Computed values

[rVV10] Al3B4N7 in Cm, under 6 GPa: average volume per atom = 10 Å3/atom
[optB88-vdW] NiSc2SnO6 in P-6m2: average volume per atom = 12 Å3/atom
[GFN1-xTB (tight binding)] SnC5Si2 in P3m1: average volume per atom = 11 Å3/atom
[PET-OMat-S+D3(BJ) (machine-learned potential)] Sn4S5Se3 in P3m1, +3% (0001) biaxial strain: average volume per atom = 24 Å3/atom
[DFT-PBEsol] Ta2O5 in Cmmm, +2% biaxial strain in the (100) plane: average volume per atom = 14 Å3/atom [experimental value: unstrained Ta2O5 (Pmmm): volume = 12.73 Å³/atom (diffraction)]
[DFT-PBEsol] FeNiB2 in Pmc2_1, -1.6% uniaxial deformation along [010]: average volume per atom = 8 Å3/atom
[SevenNet-l3i5 (machine-learned potential)] Ni3Bi4 in C2/m, +3% biaxial strain in the (001) plane: average volume per atom = 22 Å3/atom
[GFN1-xTB (tight binding)] Mo2S3Se in P3m1 (remark: doubtful: it relaxed to a cell whose proportions differ from the given one's by over 8%): average volume per atom = 18 Å3/atom
[MACE-MPA-0 (machine-learned potential)] L12 PtAu3, -1% uniaxial deformation along [111]: average volume per atom = 17 Å3/atom
[MACE-MPA-0 (machine-learned potential)] GaAlN2 in P3m1, P3m1 order with 50% unlike pairs: average volume per atom = 11 Å3/atom
[Vashishta (force field)] silica in P6_222, +0.5% uniaxial deformation along [0001]: average volume per atom = 13 Å3/atom [experimental value: unstrained SiO2 (P6222): volume = 13.23 Å³/atom (diffraction)]
[DFT (LDA)] Mg4Sb2Se in P4/mmm: average volume per atom = 26 Å3/atom
[DFT-PBE] AlH3 in R-3c: average volume per atom = 9 Å3/atom [experimental value: AlH3 (Pnnm): volume = 9.52 Å³/atom (293 K, diffraction)]
[PET-MAD-S 1.6 (machine-learned potential)] Ba2SnTiO6 in P4/mmm, under 16 GPa: average volume per atom = 12 Å3/atom
[DFT-PBE] SnGeSi4N8 in Pm: average volume per atom = 12 Å3/atom
[PET-MAD-S 1.6 (machine-learned potential)] Ni4N in P-43m: average volume per atom = 10 Å3/atom